r2SCAN+SOC run on Ti3MoPt(001) surface [Cmcm, orthorhombic], 8.8 Å thick finished: computed Eg = 0.00 eV
DD-r2SCANH run on As4Se3SBr4 [Cm, monoclinic] finished: computed Eg = 2.00 eV
HISS run on Pt2ZnGa2 [P4/mbm] finished: computed Eg = 0.00 eV
HSE06 run on Ta [Pm-3n, cubic] finished: computed Eg = 0.00 eV [lab value: Ta (Im-3m): band gap = 0 eV (a metal, no gap)]
r2SCAN run on ordered BiSbAs1.5P0.5 [Cm, monoclinic] finished: computed Eg = 0.00 eV
MN12-SX run on Mg3BN3 [P4/mmm, tetragonal] finished: computed Eg = 1.35 eV
r2SCAN run on CsTiO6I(11-20) surface [P312, trigonal], 10.4 Å thick finished: computed Eg = 2.58 eV
HSEsol run on SrPd2Si2(100) surface [I4/mmm, tetragonal], 10.7 Å thick finished: computed Eg = 0.00 eV
HSE06 run on tetragonal CsSrCl3(100) surface, 7.8 Å thick finished: computed Eg = 6.09 eV
HSE06 run on Pd8Te, slab cut parallel to the (110) plane, approximately 12 Å thick finished: computed Eg = 0.00 eV
HSE06 run on Hf3SiC [Cmcm], (110) surface, 6.5 Å film finished: computed Eg = 0.00 eV
BEEF-vdW run on MnW2B4 [Immm, orthorhombic] finished: computed Eg = 0.00 eV
HSE12s+SOC run on RbLiHgF6 [P312], (11-20) surface, 5.4 Å film finished: computed Eg = 1.57 eV
HSE06 run on ordered Mg0.25Zn0.75Se0.25Te0.75(010) surface [Cm, monoclinic], 4.3 Å thick finished: computed Eg = 3.58 eV
B3LYP run on Si2As2O [Cmc21, orthorhombic] finished: computed Eg = 2.44 eV
PBEsol+DMFT run on MnFe4Ni2Ga [Amm2, orthorhombic] finished: computed Eg = 0.00 eV
HSE06 run on Cu2HgSiSSe3 [Cm], (010) surface, 4.0 Å film finished: computed Eg = 2.18 eV
r2SCAN+SOC run on Pd6SnSb2 [P-62m, hexagonal] finished: computed Eg = 0.00 eV
mBEEF run on CoNi(001) surface [C2/m, monoclinic], 15.1 Å thick finished: computed Eg = 0.00 eV
HSEsol run on RuPdP(110) surface [F-43m, cubic], 9.8 Å thick finished: computed Eg = 0.00 eV
HISS run on PdNiIn3 [P-3m1], (10-10) surface, 11.5 Å film finished: computed Eg = 0.00 eV
r2SCAN run on CsZnBr3(001) surface [C2/m, monoclinic], 5.8 Å thick finished: computed Eg = 4.85 eV
TASK run on MnPb2 [I4/mcm] (remark: not the ground state) finished: computed Eg = 0.00 eV
HISS run on ScMo5(010) surface [Cmmm, orthorhombic], 9.6 Å thick finished: computed Eg = 0.00 eV